Mg2PtSi in P63/mmc / DFT-LDA / formation energy per atom -0.67 eV atom⁻¹
Y2AlSi2 in Immm, no. 71 / r2SCAN+D3(BJ)-ATM / formation energy per atom -0.81 eV atom⁻¹
CsMgZn3As3 in Pmm2 / MACE-MPA-0 (machine-learned potential) / formation energy per atom -0.40 eV atom⁻¹
PtRu3 in Pm-3m / HSE06 hybrid DFT (remark: doubtful: it includes the strain energy of another functional's geometry) / formation energy per atom 0.08 eV atom⁻¹
MgAg2GeS4 in P-42m, no. 111 / DFT (PBEsol) / formation energy per atom -0.52 eV atom⁻¹
silicon(IV) oxide (SiO2) in Cc, no. 9 / DFT (PBEsol) / formation energy per atom -2.85 eV atom⁻¹ [experiment: formation enthalpy -907.4 kJ/mol (298.15 K, assessed thermochemical data)]
Sc2O2Te in P-3m1, no. 164 / SevenNet-0 (machine-learned potential) / formation energy per atom -2.71 eV atom⁻¹
MgAg2Cu in I4/mmm, no. 139 / r2SCAN meta-GGA / formation energy per atom -0.05 eV atom⁻¹
Sn4TiS4Se6 in P3m1, no. 156 / SCAN (remark: doubtful: it includes the strain energy of another functional's geometry) / formation energy per atom -0.57 eV atom⁻¹
LaHCl2 in R3m, no. 160 / PBEsol+D3 / formation energy per atom -1.95 eV atom⁻¹
Hf4Al in I4/m, no. 87 / SevenNet-0 (machine-learned potential) / formation energy per atom -0.19 eV atom⁻¹
KLaZr2O6 in Imm2, no. 44 / TPSS (remark: doubtful: it includes the strain energy of another functional's geometry) / formation energy per atom -3.24 eV atom⁻¹
Cs2Sb2STe3 in P1, no. 1 / MS0 / formation energy per atom -0.61 eV atom⁻¹
AuMgBi in P3m1, no. 156 / PET-OMat-S (machine-learned potential) / formation energy per atom -0.17 eV atom⁻¹
SiBiSe3 in P-31m, no. 162 / r2SCAN+D3(BJ) / formation energy per atom -0.48 eV atom⁻¹
Sc2GaN3 in C2/m, no. 12 / HSE06 hybrid DFT / formation energy per atom -1.39 eV atom⁻¹
CrB3 in R-3m, no. 166 / HSE06 hybrid DFT (remark: doubtful: it includes the strain energy of another functional's geometry) / formation energy per atom 0.02 eV atom⁻¹
MgCdRh2N2 in P4/mmm, no. 123 / WC / formation energy per atom -0.13 eV atom⁻¹
InNiVBr6 in P312, no. 149 / r2SCAN meta-GGA (remark: not the ground state) / formation energy per atom -1.02 eV atom⁻¹
RbCuS in I4/mmm, started as I4/mmm / MS-PBEl / formation energy per atom -0.71 eV atom⁻¹
MnFe2Co3 in P2/m, no. 10 / optB88-vdW (remark: doubtful: it includes the strain energy of another functional's geometry) / formation energy per atom 0.06 eV atom⁻¹
Ca2LaTaO6 in C2/m, no. 12 / DFT (PBEsol) / formation energy per atom -3.18 eV atom⁻¹
magnesium metavanadate (MgV2O6) in C2/m, no. 12 / RPA@r2SCAN (remark: doubtful: it includes the strain energy of another functional's geometry) / formation energy per atom -2.50 eV atom⁻¹ [experiment: formation enthalpy -2208.3 kJ/mol (298 K)]
FeNi3 in I4/mmm, no. 139 / RPA@PBEsol (remark: doubtful: it includes the strain energy of another functional's geometry) / formation energy per atom -0.11 eV atom⁻¹